First-principles data

With hybrid DFT (HSE06), we obtain for BeMgSe4Zn2 [I-42m] a calculated E_g^dir of 3.154 eV and a m_h* (harmonic average over directions) of 0.364 m_0.
Calculations on MgBeZn4S6 [Cm] with DFT (r2SCAN) yield a cell volume per atom of 19.1 Å^3/atom.
With hybrid DFT (HSE06), we obtain for PbCd2SeTe2 [P3m1] (at 0.5 GPa) a ΔV/V_0 of -1.371 %.
Calculations on BiCrO3 [Pm-3m] with hybrid DFT (HSE06) (remark: not the ground state) yield a highest spin moment of any atom of 2.507 Bohr magnetons. In the lab, BiCrO3 (monoclinic distorted perovskite, C2/c) shows an ordered moment of 2.55 μB (powder, for Cr, neutron diffraction).
Calculations on V5Te4 [I4/m] with hybrid DFT (HSE06) (remark: doubtful) yield a calculated bandgap energy of 0.00 eV.
With DFT-LDA, we obtain for CuPd2Ta [I4/mmm] an electronic density of states near the Fermi level (within about 0.2 eV) of 0.506 states/eV per atom and a mean carrier speed at the Fermi energy of 2.815 10⁵ m/s.
With hybrid DFT (HSE06), we obtain for silver hydrogen fluoride [P63/mmc] a unit-cell edge length a of 3.817 Å, a lattice constant c of 9.321 Å, a density of 4.149 g/cm³, a nearest-neighbor distance averaged over all atoms of 1.476 Å, a d_min(F–first shell) of 1.131 Å and a maximum first-shell F–neighbour separation r_max of 1.131 Å.
Calculations on WCo2Ni [I-4m2] with PBEsol+DMFT yield a largest persistent d-electron local moment in the paramagnet of 0.411 Bohr magnetons, a largest equal-time local magnetic moment of any d shell of 1.489 Bohr magnetons and a mass enhancement m*/m of 1.588.
Calculations on AlCo3Ti2 [P4/mmm] with DFT (PBEsol) (remark: without LO-TO splitting) yield a highest optical phonon frequency at Γ of 366 1/cm.
With Stillinger-Weber (force field), we obtain for CdHg4SeTe4 [Imm2] a polycrystalline shear modulus in the Voigt-Reuss-Hill approximation of 16.43 GPa, a polycrystalline Young's modulus (Hill) of 43.85 GPa, an isotropic Poisson ratio (VRH) of 0.335, a longitudinal sound speed in the polycrystalline material of 2.932 km/s, a polycrystalline transverse sound velocity of 1.462 km/s and an elastic-constant Debye temperature T_D of 153.1 K.
Calculations on NaTe3 [C2/m] with vdW-DF-cx (remark: doubtful: it includes the strain energy of another functional's geometry) yield a formation enthalpy of -0.29 eV per atom. Measurements on NaTe3 (P-3c1) find a formation enthalpy of -210.6 kJ/mol.
With HSE06+D3(BJ), we obtain for HfSe10Ti4 [P-3m1] (remark: doubtful) a calculated bandgap energy of 0.26 eV.
Calculations on Ni2PtTi [P4/mmm] (biaxial ε_∥ = -3%, (001) plane) with DFT (r2SCAN) yield a unit-cell edge length a of 3.599 Å, a lattice constant c of 3.803 Å, a density of 12.14 g/cm³, a nearest-neighbor distance averaged over all atoms of 2.545 Å, a d_min(Ti–first shell) of 2.545 Å and a maximum first-shell Ti–neighbour separation r_max of 2.618 Å.
Calculations on AgCa2ScTe4 [P2/m] with PET-MAD-S 1.6 (machine-learned potential) yield a bulk modulus B of 48 GPa.
Calculations on PdRh [I41/amd] with DFT (PBEsol) yield a cell volume per atom of 14.0 Å^3/atom.
Calculations on InGa3Al4N8 [P3m1] (at 12 GPa) with hybrid DFT (HSE06) yield an electron effective mass m* of 0.43 m_0.
With DFT (PBEsol), we obtain for BGaSb2 [R3m] a calculated bandgap energy of 0.00 eV.
With PBE0, we obtain for Hg2SeTe2Zn [P3m1] a calculated bandgap energy of 0.67 eV.
With vdW-DF-C09, we obtain for BaCuZn2 [R3m] a cell volume per atom of 22.4 Å^3/atom.
Calculations on BaGa2Se4 [Cccm] with DFT (r2SCAN) yield a m_h* (harmonic average over directions) of 0.708 m_0.
With DFT (PBEsol), we obtain for As2Ca2Cl2OTi2 [I4/mmm] (+1.5% (001) biaxial strain, out-of-plane dimension fixed) a total magnetic moment per atom of 0.00 μB per atom.
Calculations on epsilon-Au3In (applied [010]–[100] shear of +0.75%) with DFT (r2SCAN) yield an electronic density of states near the Fermi level (within about 0.2 eV) of 0.292 states/eV per atom, an E_strain of 0.121 meV/atom and a tangential stress of 0.258 GPa.
With N12, we obtain for Al3Ga2P5 [Cm] (+1.5% [100] uniaxial strain, lateral dimensions fixed) a photon energy at which the absorption coefficient reaches 10 μm⁻¹ of 3.063 eV, a 589 nm reflectivity of 29.29 %, a refractive index at a wavelength of 589 nm of 3.359, an Im(ñ) at 589 nm of 0.001, a refractive index at a wavelength of 193 nm of 1.271 and an Im(ñ) at 193 nm of 2.769.
With DFT (PBEsol), we obtain for PbTa2O6 [P4/mmm] a bulk modulus B of 216 GPa.